Calculated properties

CrOCl (space group #59)
functional: BEEF-vdW
K_0: 39 GPa
lab value: bulk modulus = 29 GPa (orthorhombic FeOCl-type layered ambient phase, single crystal, single-crystal x-ray diffraction in diamond anvil cell)

BaSn2S5 (space group Pccn)
functional: PBE0
calculated min. direct gap: 3.38 eV

half-Heusler SnPtTi
functional: LAK
E_f: -0.84 eV per atom

Heusler Co2TiSn (space group Fm-3m)
functional: r²SCAN+rVV10
spin moment at the Co site: 1.24 Bohr magnetons
spin moment at the Ti site: 0.22 Bohr magnetons
lab value: ordered moment = 1.03 μB (for Co, Moment per Co)